DFT results

At the PBE+D3(BJ) level, ZrSnS4 (space group P2/m) shows a volume of 22.3 Å³ per atom.
According to r2SCAN+D3(BJ)-ATM, In2SbP (space group P-4m2) has a volume of 29.9 Å³ per atom.
At the PBE level, tetragonal Ca<sub>2</sub>TiCrO<sub>6</sub> (space group No. 123) shows a volume of 11.3 Å³ per atom.
At the rSCAN level, ZnTe (space group F-43m) (-0.8% biaxial strain in the (001) plane) shows a volume of 28.1 Å³ per atom. As measured, unstrained ZnTe (F-43m) has a volume of 28.22 Å³/atom (diffraction).
At the LDA level, Al1 Ga2 In1 O6 (space group R3, #146) shows a volume of 10.0 Å³ per atom.
According to PBEsol, SnSi4C (space group P3m1) (+0.8% biaxial strain in the (0001) plane) has a volume of 18.6 Å³ per atom.
According to Stillinger-Weber (force field), trigonal ordered ZnS<sub>0.5</sub>Se<sub>0.5</sub> (space group No. 156) has a volume of 21.3 Å³ per atom.
According to PET-OMat-S+D3(BJ) (machine-learned potential), rhombohedral Sc<sub>2</sub>AlN<sub>3</sub> (space group No. 146) has a volume of 12.3 Å³ per atom.
According to rev-vdW-DF2, Lu2AuAlSe5 (space group P3m1) (at 2 GPa) has a volume of 22.8 Å³ per atom.
According to LDA, tetragonal ordered Mg<sub>0.5</sub>Zn<sub>0.5</sub>O (space group No. 115) (-2% biaxial strain in the (001) plane) has a volume of 11.2 Å³ per atom.
According to rVV10, monoclinic AsBi<sub>3</sub> (space group No. 8) has a volume of 33.2 Å³ per atom.
At the GFN1-xTB (tight binding) level, rhombohedral ordered In<sub>0.2</sub>Ga<sub>0.8</sub>N (space group No. 160) (-1.5% biaxial strain in the (0001) plane) shows a volume of 13.4 Å³ per atom.
According to PET-OMAD-S (machine-learned potential), orthorhombic LiInSe<sub>2</sub> has a volume of 25.9 Å³ per atom.
At the r2SCAN level, AgI (space group F-43m) (+3% biaxial strain in the (001) plane) shows a volume of 35.8 Å³ per atom. Experimentally, unstrained AgI (F-43m) has a volume of 34.31 Å³/atom (diffraction).
At the SevenNet-l3i5 (machine-learned potential) level, orthorhombic SrPtZn (space group No. 46) (-0.8% biaxial strain in the (001) plane) shows a volume of 22.5 Å³ per atom.
At the r2SCAN level, monoclinic BaPbHf<sub>2</sub>O<sub>6</sub> (space group No. 8) (remark: doubtful) shows a volume of 14.5 Å³ per atom.
According to rVV10, rhombohedral Ag<sub>2</sub>Bi<sub>2</sub>PNCl<sub>2</sub> (space group No. 160) (at 1.5 GPa) has a volume of 24.5 Å³ per atom.
At the Stillinger-Weber (force field) level, ZnSe shows a volume of 22.8 Å³ per atom. Experiment gives ZnSe (F-43m) a volume of 22.76 Å³/atom (diffraction).
At the SevenNet-l3i5 (machine-learned potential) level, trigonal TiMoN (space group No. 156) shows a volume of 12.0 Å³ per atom.
According to PBEsol, orthorhombic Mg<sub>6</sub>SnS<sub>4</sub>Te<sub>3</sub> (space group No. 71) (+0.5% biaxial strain in the (001) plane) has a volume of 22.2 Å³ per atom.
At the PBEsol level, orthorhombic Mn<sub>2</sub>RuPtP<sub>2</sub> (space group No. 31) shows a volume of 13.1 Å³ per atom.
According to PET-MAD-S 1.6 (machine-learned potential), tetragonal YInGeMoS<sub>8</sub> (space group No. 119) has a volume of 24.6 Å³ per atom.
At the optB88-vdW level, In4TeSeS2 (space group P3m1) shows a volume of 30.7 Å³ per atom.
At the Stillinger-Weber (force field) level, tetragonal ordered HgSe<sub>0.8</sub>Te<sub>0.2</sub> (space group No. 119) shows a volume of 29.2 Å³ per atom.
According to SevenNet-l3i5 (machine-learned potential), tetragonal La<sub>2</sub>CoO<sub>4</sub> (space group No. 139) (+1.2% biaxial strain in the (001) plane) has a volume of 14.1 Å³ per atom. Measurements on unstrained La2CoO4 (Cmce) find a volume of 13.50 Å³/atom (diffraction).
According to r2SCAN, CsCl-type RbBr (space group Pm-3m) has a volume of 35.2 Å³ per atom. In experiments on RbBr (Fm-3m), the volume is 40.65 Å³/atom (diffraction).
According to PBEsol, Ta2NbPS10 (space group Pmm2) (at 1.5 GPa) (remark: doubtful: the cells may differ in a second way, such as a distortion that only some of them made, so their differences needn't come from the stated change) has a volume of 20.9 Å³ per atom.
According to SevenNet-0 (machine-learned potential), Pb2SSeTe2 (space group C2/m) has a volume of 37.7 Å³ per atom.
At the LDA level, PbSn2O3 (space group P4/nmm) (-1.5% uniaxial strain along [001]) shows a volume of 17.3 Å³ per atom.
According to vdW-DF-cx, monoclinic Sc<sub>5</sub>Al<sub>2</sub>P<sub>7</sub> (space group No. 12) (+2% biaxial strain in the (010) plane) has a volume of 18.5 Å³ per atom.
At the PET-OMAD-S (machine-learned potential) level, hexagonal TiMoN<sub>2</sub> (space group No. 194) (-2% biaxial strain in the (0001) plane) shows a volume of 9.3 Å³ per atom.
At the PBE level, tetragonal LiBiGe<sub>2</sub>O<sub>6</sub> (space group No. 123) (at 12 GPa) shows a volume of 10.3 Å³ per atom.